Calculated properties

Formula; Symmetry; Case; Functional; Remark; Result; experiment
spinel CdAl₂O₄; Fd3̄m; -; PBEsol+D3(BJ); -; "direction-averaged optical dielectric constant 3.779; n∞ (orientational average) 1.944; birefringence Δn (ne − no) 0.000"; -
YAlO3; R-3c; +1.5% uniaxial strain along [0001]; PBEsol; -; direction-averaged optical dielectric constant 4.278; unstrained YAlO3 (orthorhombic distorted perovskite (Pbnm), Pnma): electronic permittivity = 3.7 (single crystal, along c, 300 K, spectroscopic ellipsometry)
Ga₃InN₄; C2/m; -; PBE; doubtful; "direction-averaged optical dielectric constant 9.643; n∞ (orientational average) 3.105"; -
MgZn₃O₄; Pmm2; -; PBEsol; doubtful; "direction-averaged optical dielectric constant 4.484; n∞ (orientational average) 2.118"; -
chalcopyrite MgSiP₂; I4̄2d; -; PBEsol; doubtful; "direction-averaged optical dielectric constant 8.857; n∞ (orientational average) 2.976"; electronic permittivity = 7.622 (single crystal, along c, ellipsometry)
InGa₂AlP₄; Amm2; (100) biaxial strain, ε = -2%; PBEsol; doubtful; "direction-averaged optical dielectric constant 10.13; n∞ (orientational average) 3.183"; -
rock-salt CaSe; Fm-3m; -; PBE; -; "direction-averaged optical dielectric constant 5.632; n∞ (orientational average) 2.373; birefringence Δn (ne − no) 0.000"; electronic permittivity = 5.04 (rock-salt), refractive index = 2.274 (B1, at 589 nm)
HfSiC₂; P6₃mc; (0001) biaxial strain, ε = +1.5%; PBE; doubtful; "direction-averaged optical dielectric constant 11.38; n∞ (orientational average) 3.374"; -
Sc₂NbSbO₈; Cm; -; r²SCAN+D3(BJ); -; "direction-averaged optical dielectric constant 3.993; n∞ (orientational average) 1.998"; -
C2Si; P3m1; -3.6% biaxial strain in the (0001) plane; PBEsol; -; "direction-averaged optical dielectric constant 7.032; n∞ (orientational average) 2.652; birefringence Δn (ne − no) 0.041"; -
rock-salt CsCl; Fm3̄m; -; r²SCAN+D4; -; "direction-averaged optical dielectric constant 2.336; n∞ (orientational average) 1.528; birefringence Δn (ne − no) 0.000"; "refractive index = 1.534 (at 589 nm, 6-coordinate polymorph); CsCl (Pm-3m): electronic permittivity = 2.6"
AlSb; F4̄3m; ε_[111] = -3%, uniaxial; PBE; doubtful; direction-averaged optical dielectric constant 12.04; unstrained AlSb (F-43m): electronic permittivity = 10.3 (286 K)